YNiAl2 (Cmcm) was studied in LAK, where its a equals 4.069 Å, its b-axis length equals 10.397 Å and its lattice parameter c equals 6.865 Å.
Na7Co2O6 (C2/c) was studied in r2SCAN0, where its a equals 14.319 Å, its b-axis length equals 5.724 Å, its lattice parameter c equals 10.554 Å and its beta equals 105.24 °.
Within vdW-DF3-opt2, NaCl-type NaBr is found to have a P-wave velocity of 3.51 km s⁻¹, a transverse sound velocity of 2.02 km s⁻¹ and a characteristic Debye temperature Θ of 223 K. Measurements on NaBr (Fm-3m) find a longitudinal speed of sound of 3.33 km/s (NaCl structure, polycrystal, derived from elastic constants and density, VRH average), a transverse speed of sound of 1.912 km/s (NaCl structure, polycrystal, derived from elastic constants and density, VRH average) and a Debye temperature of 224 K (NaCl structure, from elastic constants, near 0 K).
K2EuGeSe5 (P21/c) was studied in r²SCAN, where its ΔHf equals -1.20 eV/atom.
Within revPBE, Nb2AlC MAX phase (P63/mmc) is found to have a bulk modulus K of 169 GPa. Experimentally, Nb2AlC (P63/mmc) has a bulk modulus of 208 GPa (anvil cell compression).
Within revPBE+D3, BaTi4O9 (Pmmn) is found to have an atomic volume of 12.5 Å^3/atom.
Within BLYP, CdCl2-type CoCl2 (R-3m) (remark: it relaxed far from the starting structure; of the electrons alone, at long wavelengths) is found to have a refraction index of 1.81 and a birefringence of 0.718. When it is measured, the refractive index is 1.51 (at 630 nm).
Within vdW-DF2, Bi12SiO20 (I23) is found to have a bulk modulus K of 50 GPa. Experiment gives it a bulk modulus of 63 GPa (powder, synchrotron X-ray diffraction under pressure).
Within PBE+D3, γ-CuBr (remark: without LO-TO splitting) is found to have an ω_max(Γ) of 140 cm^-1. Experiment gives it a highest zone-centre phonon of 138 cm⁻¹ (single crystal, 80 K, Raman).
huntite-type GdFe3(BO3)4 was studied in BEEF-vdW, Reuss's bound, as under hydrostatic pressure, where its bulk modulus K equals 143 GPa.
Pt2Si (I4/mmm) was studied in SCAN, where its atomic volume equals 15.0 Å^3/atom. Experiment gives it a volume of 15.49 Å³/atom (diffraction).
Within rev-vdW-DF2, BaMn2P2 (I4/mmm) is found to have a P-wave velocity of 5.29 km s⁻¹, a transverse sound velocity of 2.98 km s⁻¹ and a characteristic Debye temperature Θ of 371 K. Measurements on it find a Debye temperature of 348 K (ThCr2Si2-type tetragonal, single crystal, calorimetric, low-temperature heat capacity).
IrAs3 (Im-3) was studied in LDA, where its shear modulus (isotropic average) equals 93.4 GPa, its isotropic Young's modulus equals 232 GPa, its effective isotropic Poisson ratio equals 0.243, its C11 equals 288 GPa, its C12 equals 82.3 GPa and its C13 equals 82.3 GPa.
Within GGA-PBE, scheelite-type BaWO4 is found to have a ΔHf of -2.68 eV/atom. When it is measured, the formation enthalpy is -1703 kJ/mol (298 K).
Within r²SCAN, YB6 (Pm-3m) is found to have a C33 of 480 GPa, a C44 of 37.2 GPa and a C66 of 37.2 GPa.
Within optB88-vdW, Bi6Cu3S10I (Pnma) is found to have an a of 17.632 Å, a b-axis length of 4.024 Å and a lattice parameter c of 27.480 Å. Measurements on Bi6Cu3S10I (Pnma) find a = 17.476, b = 4.008, c = 27.391 Å (296 K, diffraction, on the paper's own axes).
chalcostibite CuSbS2 (Pnma) was studied in LAK (remark: without LO-TO splitting), where its ω_max(Γ) equals 342 cm^-1. In the lab, CuSbS2 (chalcostibite, Pnma) shows a highest zone-centre phonon of 335 cm⁻¹ (film, Raman).
monoclinic WO2 was studied in revPBE+D3, where its magnetization M equals 0.00 μ_B/atom.
rock-salt NaH was studied in LAK, where its a equals 4.741 Å. In the lab, NaH (Fm-3m) shows a = 4.89 Å (rock salt).
Within optB88-vdW, rock-salt YbS (Fm-3m) is found to have a zone-centre transverse optical phonon frequency of 222 cm^-1. When it is measured, the zone-centre TO phonon is 195 cm⁻¹ (300 K).
Within G0W0 from r2SCAN, spinel ZnGa2O4 (Fd-3m) (r2SCAN-optimized structure) is found to have a calculated band gap of 4.97 eV.
IrGe (Pnma) was studied in GGA-PBEsol, where its atomic volume equals 15.4 Å^3/atom. Experimentally, it has a volume of 15.37 Å³/atom (diffraction).
Within vdW-DF-cx, colquiriite-type LiSrAlF6 is found to have a ΔHf of -3.66 eV/atom.
CdCl2 (R-3m) was studied in RPBE (remark: it relaxed far from the starting structure), where its ΔHf equals -1.10 eV/atom. Measurements on CdCl2 (R-3m) find a formation enthalpy of -389 kJ/mol (298 K).
Ta4AlC3 MAX phase was studied in vdW-DF3-opt2, where its ΔHf equals -0.57 eV/atom.
Within vdW-DF-cx, CeNi2Al3 (P6/mmm) is found to have a magnetization M of 0.00 μ_B/atom.
Within RPBE, double perovskite Ca2InNbO6 is found to have an atomic volume of 13.2 Å^3/atom. Experimentally, it has a volume of 12.52 Å³/atom (diffraction).
scheelite-type EuWO4 was studied in B3LYP, where its atomic volume equals 15.3 Å^3/atom.
MoI2 (Cmce) was studied in revTPSS (remark: it relaxed far from the starting structure), where its local spin moment on Mo equals 0.00 Bohr magnetons.
cubic perovskite SrGeO3 was studied in HSE06+D3, where its atomic volume equals 10.7 Å^3/atom. Measurements on SrGeO3 (C2/c) find a volume of 15.91 Å³/atom (293 K, diffraction).
Within PBE0, Ni3(BO3)2 (Pnnm) is found to have an a of 4.453 Å, a b-axis length of 5.407 Å and a lattice parameter c of 8.308 Å. Experiment gives Ni3(BO3)2 (Pnnm) a = 4.459, b = 5.396, c = 8.297 Å (diffraction, on the paper's own axes).
Within OFR2, YbAs (Fm-3m) is found to have a ΔHf of -1.31 eV/atom. In the lab, YbAs (Fm-3m) shows a formation enthalpy of -61.8 kcal/mol (NaCl structure).